Simulation summary

1. V2CrB6 (space group P6/mmm): DFT-PBEsol E$_{form}$ -0.66 eV per atom
2. CrB-type CaSi: DFT-r2SCAN E$_{form}$ -0.61 eV per atom [expt.: formation enthalpy -99.21 kJ/mol (powder, 298 K, Knudsen effusion mass spectrometry and microbalance)]
3. 10^16.8 cm⁻³ Zn-doped GaAs from growth at 760 °C and anion share 0.5: r2SCAN (remark: an upper limit) log₁₀(compensating charge density/cm⁻³) 12
4. AlSb incorporating 28% GaSb and 10^19.35 zinc atoms per cm³, grown at 700 °C with anion share 0.4 under a hydrogen pressure of 10^−1 bar and subsequently heat-treated at 450 °C: HSE (33% exact exchange) defect energies in mass action log10 of the free hole concentration p in cm⁻³ 19.35, log₁₀(compensating charge density/cm⁻³) 14.27, supersaturation (μ − μ$_{sat}$) -0.262 eV